Computed values

We ran PET-OMat-S (machine-learned potential) on rhombohedral Au3Zn (R-3m) (remark: without LO-TO splitting) and found that its highest Γ-point phonon frequency is 193 cm-1. When BaLuAl4Ge4 (P2/m) is calculated with SevenNet-0 (machine-learned potential) (remark: without LO-TO splitting), the highest Γ-point phonon frequency is 280 cm-1. When hexagonal WC (with the lattice vectors of WN) is calculated with GGA-PBEsol (remark: without LO-TO splitting), the highest Γ-point phonon frequency is 631 cm-1. When GeSi11 (Pmm2) (+3% uniaxial strain along [010]) is calculated with Tersoff (force field) (remark: without LO-TO splitting), the highest Γ-point phonon frequency is 526 cm-1. When orthorhombic RhPtCu2Al8 (C222) is calculated with MACE-MPA-0 (machine-learned potential) (remark: without LO-TO splitting), the highest Γ-point phonon frequency is 334 cm-1. We ran GGA-PBEsol on LiAsF6 (R-3) (remark: without LO-TO splitting) and found that its highest Γ-point phonon frequency is 665 cm-1. Experimentally, it has a highest zone-centre phonon of 712 cm⁻¹ (powder, infrared absorption). We ran PBE+D3(BJ) on trigonal Zn2AsI (P3m1) (remark: without LO-TO splitting) and found that its highest Γ-point phonon frequency is 260 cm-1. When rhombohedral InGaCdO4 (R3m) (with the lattice vectors of InGaZnO4) is calculated with CHGNet 0.3.0 (machine-learned potential) (remark: without LO-TO splitting), the highest Γ-point phonon frequency is 641 cm-1. We ran PET-OMAD-S (machine-learned potential) on orthorhombic TiSi (Cmmm) (under biaxial strain of -1.2% in the (100) plane) (remark: without LO-TO splitting) and found that its highest Γ-point phonon frequency is 378 cm-1. When rhombohedral Sr2CaGa3Sn3H3 (R3) is calculated with r²SCAN (remark: without LO-TO splitting), the highest Γ-point phonon frequency is 1277 cm-1. When MgZnCl4 (Cmmm) is calculated with RPBE (remark: without LO-TO splitting), the highest Γ-point phonon frequency is 332 cm-1. When OsSeTe (Pmn21) is calculated with PET-MAD-S 1.6 (machine-learned potential) (remark: without LO-TO splitting), the highest Γ-point phonon frequency is 255 cm-1. We ran PBE+D3(BJ) on AlOI (Pmmn) (remark: without LO-TO splitting) and found that its highest Γ-point phonon frequency is 707 cm-1. We ran PET-OMat-S (machine-learned potential) on tetragonal NaLi2CuHfSe4 (P-42m) (remark: without LO-TO splitting) and found that its highest Γ-point phonon frequency is 355 cm-1. We ran SevenNet-0 (machine-learned potential) on YPb2TaO6 (P4/mmm) (on the lattice of ScPb2TaO6) (remark: without LO-TO splitting) and found that its highest Γ-point phonon frequency is 866 cm-1. When L12 ScAl3 (under biaxial strain of -0.75% in the (001) plane) is calculated with PET-OMat-S (machine-learned potential) (remark: without LO-TO splitting), the highest Γ-point phonon frequency is 338 cm-1. We ran PET-OMAD-S+D3(BJ) (machine-learned potential) on trigonal ordered Cd0.5Zn0.5Te (P3m1) (remark: without LO-TO splitting) and found that its highest Γ-point phonon frequency is 189 cm-1. We ran PET-OMat-S+D3(BJ) (machine-learned potential) on rhombohedral ordered CdSe0.5Te0.5 (R3m) ((0001) biaxial strain, ε∥ = +2.4%, ε⊥ = 0) (remark: without LO-TO splitting) and found that its highest Γ-point phonon frequency is 164 cm-1. When hexagonal La4CdOS6 (P63mc) is calculated with r²SCAN (remark: without LO-TO splitting), the highest Γ-point phonon frequency is 375 cm-1. We ran GGA-PBEsol on a sheet of ZnHgBr4 (+1.2% biaxial strain in its plane) (remark: without LO-TO splitting) and found that its highest Γ-point phonon frequency is 178 cm-1. We ran MACE-MPA-0 (machine-learned potential) on rhombohedral Lu2SbBi (R-3m) (remark: without LO-TO splitting) and found that its highest Γ-point phonon frequency is 135 cm-1. We ran PET-MAD-S 1.6 (machine-learned potential) on orthorhombic HgBe4SSe4 (Imm2) (remark: without LO-TO splitting) and found that its highest Γ-point phonon frequency is 588 cm-1. We ran SevenNet-0 (machine-learned potential) on InTaO4 (P-4m2) (remark: without LO-TO splitting) and found that its highest Γ-point phonon frequency is 640 cm-1. In the lab, InTaO4 (P2/c) shows a highest zone-centre phonon of 829 cm⁻¹ (powder, Raman scattering). We ran r²SCAN on InAlPSb (Pmm2) (on the lattice of InGaPSb) (remark: without LO-TO splitting) and found that its highest Γ-point phonon frequency is 366 cm-1. We ran r²SCAN on a two-dimensional (2D) nanosheet of CdF2 (uniaxial strain of +0.8% parallel to the shortest primitive vector) (remark: without LO-TO splitting) and found that its highest Γ-point phonon frequency is 323 cm-1. When a sheet of BSb (+1% biaxial strain in its plane) is calculated with LDA (remark: without LO-TO splitting), the highest Γ-point phonon frequency is 704 cm-1. We ran PBE+D3(BJ) on hexagonal InSn (P63/mmc) (under biaxial strain of +1% in the (11-20) plane) (remark: without LO-TO splitting) and found that its highest Γ-point phonon frequency is 123 cm-1. When orthorhombic ZrPtSi (Pnma) (under biaxial strain of -3% in the (001) plane) is calculated with MACE-MPA-0 (machine-learned potential) (remark: without LO-TO splitting), the highest Γ-point phonon frequency is 363 cm-1. When monoclinic Gd2GaAlO6 (C2/m) is calculated with MACE-MPA-0 (machine-learned potential) (remark: without LO-TO splitting), the highest Γ-point phonon frequency is 673 cm-1. We ran rigid-ion Morse (force field) on monoclinic SrNiSi2O6 (C2/c) (remark: without LO-TO splitting) and found that its highest Γ-point phonon frequency is 959 cm-1. When hexagonal MoSSe (P-6m2) (ε_[0001] = +0.5%, uniaxial) is calculated with GFN1-xTB (tight binding) (remark: doubtful: it relaxed to a cell whose proportions differ from the given one's by over 8%; without LO-TO splitting), the highest Γ-point phonon frequency is 390 cm-1. Experimentally, MoSSe (Janus 2H-type monolayer, P3m1) has a highest zone-centre phonon of 444 cm⁻¹ (monolayer, 10 K, Raman). We ran PBE+SOC on GaSb (remark: without LO-TO splitting) and found that its highest Γ-point phonon frequency is 209 cm-1. In the lab, it shows a highest zone-centre phonon of 225.6 cm⁻¹ (zinc blende, Raman scattering).